compound & space group & system & experiment & functional & remark & result \\
\hline
1T-niobium ditelluride & - & -1.5% uniaxial strain along [1-100] & NbTe2 (P-3m1): a = 3.66 Å (nanostructure); unstrained NbTe2 (hexagonal): density = 7.6 g/cm³ (298 K) & r²SCAN+D3(BJ) & - & cell parameter a 3.650 Å; c-axis length 6.885 Å; ρ_calc 7.212 g/cm3; average nearest-neighbor distance 2.787 Å; shortest Nb–X distance (X in the first shell) 2.787 Å; maximum first-shell Nb–neighbour separation r_max 2.796 Å \\
B₂GaInSb₄ & #38 & - & - & LDA (VWN) & - & theoretical E_gap 0.00 eV \\
Hf3TiSn2 & Fmm2 & on the lattice of Hf3TiGe2 & - & PET-OMat-S (machine-learned potential) & without LO-TO splitting & ω_max(Γ) 336 cm^-1 \\
AlAsGa₃N₃ & #156 & - & - & DFT-LDA & - & mean atomic volume 13.4 Å³/atom \\
Mn2Ru4Al3In3 & I4/mmm & - & - & HISS & - & theoretical E_gap 0.00 eV \\
Ru₃Ta & #194 & - & - & DFT-LDA & - & mean atomic volume 14.1 Å³/atom \\
CN₂Nb₂Ti & #139 & - & - & HSE06 hybrid DFT & - & mean atomic volume 10.4 Å³/atom \\
As₃B₇P₂Sb₂ & #160 & - & - & PBEsol0 & - & mean atomic volume 14.0 Å³/atom \\
AsLi₂O₄Tl & #121 & - & - & HSE06 hybrid DFT & - & theoretical smallest valence-to-conduction band gap at the same k-point 4.089 eV \\
Cu₂HfRb₂S₄ & #21 & -1.5% uniaxial strain along [001] & - & HSE06 hybrid DFT & - & lowest zone-center optical phonon frequency (negative if imaginary) 41.48 cm^-1 \\
BBr₂MgO₃TlZn & #146 & - & - & PBE0 & - & lowest zone-center optical phonon frequency (negative if imaginary) 27.66 cm^-1 \\
lanthanum silver oxysulfide (LaAgOS) & #129 & - & - & DFT (PBEsol) & - & c33 99.03 GPa; c44 36.49 GPa; Poisson's ratio (Voigt–Reuss–Hill average) 0.291; polycrystalline longitudinal sound velocity 4.513 km/s; v_t (polycrystal) 2.450 km/s; θ_D from elastic constants 310.9 K \\